According to r2SCAN+rVV10, AsGa₄In₂NP₄ (P1) (+1% biaxial strain in the (100) plane) has a calculated minimum direct band gap of 0.529 eV. At the mBJ level, C₄GeSi₃ (P-4m2) shows a calculated minimum direct band gap of 2.392 eV. According to HSE06, AuBa₂LuO₆ (Fm-3m) has a calculated minimum direct band gap of 3.100 eV. At the HSE06 level, Mg₂SnTe₅Zn₂ (Imm2) (on the lattice of Cd2SnZn2Te5) shows a calculated minimum direct band gap of 1.985 eV. According to r2SCAN, MgO₃Sn (Pnma) (on the lattice of CdSnO3) has a calculated minimum direct band gap of 2.209 eV. According to HISS, In3Ga2Al2Sb7 (I-4m2) has a calculated minimum direct band gap of 1.171 eV, a directionally averaged hole effective mass (harmonic mean) of 0.142 m_e, a modulus of rigidity (Hill average) of 31.98 GPa, a VRH Young's modulus of 80.32 GPa, a single-crystal elastic constant C11 of 102.9 GPa and a single-crystal elastic constant C12 of 21.39 GPa. At the PBEsol level, LuCoH6 (R-3m) (on the lattice of LaCoH6) shows a calculated minimum direct band gap of 1.793 eV. At the GW (G0W0@HSE06) level, Cs2LiAlCl6 (Fm-3m) (at 0.5 GPa) shows a calculated minimum direct band gap of 7.079 eV. According to WC, In₄S₂SeTe₃ (P1) (+1% biaxial strain in the (010) plane) has a calculated minimum direct band gap of 0.908 eV. According to r2SCAN, LaScTa2O8 (C2) has a calculated minimum direct band gap of 4.274 eV. At the HSE06 level, AgPS (Pnma) (+1.2% biaxial strain in the (001) plane) shows a calculated minimum direct band gap of 0.932 eV, a strain energy per atom of 1.482 meV atom⁻¹ and an average in-plane stress (tensile positive) of 0.932 GPa. At the r2SCAN+SOC level, BaIn₂P₂ (P6₃/mmc) shows a calculated minimum direct band gap of 0.510 eV. According to HSE12, AlCdGaSSe₃ (P1) (-1% biaxial strain in the (001) plane) has a calculated minimum direct band gap of 3.330 eV, a strain energy per atom of 0.738 meV atom⁻¹ and an average in-plane stress (tensile positive) of -0.473 GPa. At the HSE06 level, YSeF (P4/nmm) shows a calculated minimum direct band gap of 2.365 eV. Measurements on unstrained Cu2ZnSiS4 (wurtz-stannite, Pmn21) find a smallest direct gap of 3.32 eV (300 K). At the PBEsol+U level, Cu2ZnSiS4 (Pmn21) (+1.5% biaxial strain in the (001) plane, other dimensions held) shows a calculated minimum direct band gap of 1.593 eV. According to r2SCANh, F₈SiSr₂ (C2/m) (+1% uniaxial strain along [001]) has a calculated minimum direct band gap of 8.636 eV, a strain energy per atom of 0.509 meV atom⁻¹ and a uniaxial stress σ (positive in tension) of 1.151 GPa. In the lab, In0.5Ga0.5N (alloy, wurtzite, P63mc) shows a band gap of 1.75 eV (film, 295 K, optical absorption). According to r2SCANh, GaInN₂ (P3m1) (-3% uniaxial strain along [0001]) has a calculated minimum direct band gap of 1.518 eV, a strain energy per atom of 10.53 meV atom⁻¹ and a uniaxial stress σ (positive in tension) of -8.066 GPa. According to HSE06, Cu₃S₂TaTe₂ (Cmm2) has a calculated minimum direct band gap of 2.476 eV. According to DD-r2SCANH, Ca₂Cl₆Pb (C2/m) (on the lattice of Ca2PbBr6) has a calculated minimum direct band gap of 6.738 eV. At the HSE06 level, BBaBrO₃Pb (P3) (-1.2% biaxial strain in the (0001) plane) shows a calculated minimum direct band gap of 5.279 eV. At the HSE06 level, SnPtO4 (Cmmm) shows a calculated minimum direct band gap of 1.408 eV. When unstrained CuGaS2 (chalcopyrite, I-42d) is measured, the band gap is 2.54 eV (single crystal, 10 K, A-exciton series limit, E parallel c, exciton reflectivity spectra). At the MS-PBEl level, chalcopyrite CuGaS₂ (+1.5% biaxial strain in the (001) plane) shows a calculated minimum direct band gap of 0.938 eV. Experiment gives Hf3N4 (cubic (c-Hf3N4), I-43d) a band gap of 1.8 eV. According to LDA (VWN), Hf3N4 (C2/m) has a calculated minimum direct band gap of 0.935 eV. In the lab, GaP (P63mc) shows a band gap of 2.19 eV (nanostructure, film, 10 K, photoluminescence excitation). According to TASK, wurtzite GaP (P63mc) (at 0.5 GPa) has a calculated minimum direct band gap of 2.281 eV.